First-principles data

wurtzite lithium bromide by r2SCAN meta-GGA → cell volume per atom 25.0 Å^3/atom [measured: LiBr (Fm-3m): volume 20.81 Å³/atom (diffraction)]
Ca2Fe2N3 [C2/m] by r2SCAN meta-GGA → cell volume per atom 13.2 Å^3/atom